DFT results

## sodium hafnium oxide Na2HfO3 [C2/m]
DFT-r2SCAN results
bulk modulus B: 95 GPa

## ZrNbAl6 [P4/mmm]
DFT-r2SCAN results
bulk modulus B: 122 GPa

## U-Sc-Ni compound USc2Ni9 [R-3m]
DFT-r2SCAN results
bulk modulus B: 165 GPa

## NiVO4 [C2/m]
DFT-r2SCAN results
bulk modulus B: 145 GPa

## Cu3GeO4 [Pmn2_1]
r2SCAN+rVV10 results
bulk modulus B: 112 GPa

## MnP-type PdSi [Pnma]
DFT-r2SCAN results
bulk modulus B: 163 GPa

## Ca7Mg(O2)8 [P1]
DFT-PBEsol results
bulk modulus B: 96 GPa

## BaMg(CO3)2 [R-3c]
DFT-r2SCAN results
bulk modulus B: 76 GPa
observed: bulk modulus 66.2 GPa (single crystal, single-crystal X-ray diffraction in a diamond-anvil cell)

## yttrium beryllium sulfide Y4BeS2 [Cmcm]
DFT-r2SCAN results
bulk modulus B: 76 GPa

## niobium vanadium carbide Nb2VC3 [C2/m]
DFT-r2SCAN results
bulk modulus B: 282 GPa

## Fe5GeB2 [I4/mcm]
DFT-r2SCAN results
bulk modulus B: 196 GPa

## Nb-Fe-Rh compound Nb6FeRh [Pm-3]
r2SCAN+rVV10 results
bulk modulus B: 197 GPa

## sodium tin selenide NaSn2Se3 [Immm]
r2SCAN+rVV10 results
bulk modulus B: 50 GPa

## Ni-Rh compound Ni2Rh13 [P-1]
DFT-r2SCAN results
bulk modulus B: 265 GPa

## niobium ruthenium boride Nb3Ru5B2 [P4/mbm]
DFT-r2SCAN results
bulk modulus B: 288 GPa

## erbium cobalt germanide Er2CoGe6 [Amm2]
r2SCAN+rVV10 results
bulk modulus B: 98 GPa